First-principles data

| crystal | space group | case | functional | result | observed |
|---|---|---|---|---|---|
| tetragonal KAg2AsO4 | No. 121 | - | DFT-HSE06 | computed Eg 1.8 eV | - |
| hexagonal KCdSb | No. 194 | - | DFT-HSE06 | computed Eg 0.8 eV | - |
| monoclinic LaIrO4 | No. 14 | - | DFT-r2SCAN | G 34 GPa; Young's modulus 86 GPa | - |
| monoclinic Ni2MnTe3 | No. 11 | - | DFT-r2SCAN | formation energy E_f of the most favorable swap defect between two different elements 0.46 eV | - |
| triclinic Ca16N8SF7 | No. 2 | - | DFT-HSE06 | volume per atom 16 Å³ per atom | - |
| orthorhombic Ag3PTe4 | No. 31 | - | DFT-r2SCAN | volume per atom 30 Å³ per atom | - |
| monoclinic K2Bi8Se13 | No. 12 | - | DFT-HSE06 | computed Eg^dir 1.51 eV; computed electronic band gap Eg with SOC included 0.74 eV | K2Bi8Se13 (phase not stated): band gap = 0.76 eV; K2Bi8Se13 (β, P21/m): band gap = 0.59 eV (298 K) |
| Ba2Bi2O5 | P21/c | Cu on Bi's site | r2SCAN, against HSE06's band edges | donor ionization energy ΔED from the conduction band edge 2.29 eV; acceptor level position above Ev 1.07 eV; depth ΔE of the deepest defect level from the closer of Ec and Ev 1.42 eV | - |
| tetragonal Nb2RuB2 | No. 128 | hydrogen at an interstitial site | DFT-r2SCAN | binding energy of a single interstitial H atom -0.03 eV; volume occupied by a single inserted H atom 1.8 Å^3; net spin moment change of the simulation cell after inserting one hydrogen atom 0.00 μB | - |
| Sr3AlSb3 | Cmce | (001) surface | r2SCAN+rVV10 | specific surface energy 0.5 J m⁻² | - |
| monoclinic Sr2Hf3O8 | No. 12 | antimony at an interstitial site | r2SCAN, against HSE06's band edges | donor ionization energy ΔED from the conduction band edge 2.30 eV; acceptor level position above Ev 3.90 eV; depth ΔE of the deepest defect level from the closer of Ec and Ev 2.97 eV | - |
| orthorhombic Gd(SeO3)Cl | No. 62 | - | an estimate of Ce³⁺'s light (PBEsol ΔSCF and a learned potential's force constants) | estimated Ce³⁺ Stokes shift 0.19 eV; predicted full width at half maximum of each of the two Ce³⁺ emission sub-bands at 300 K 189 meV | - |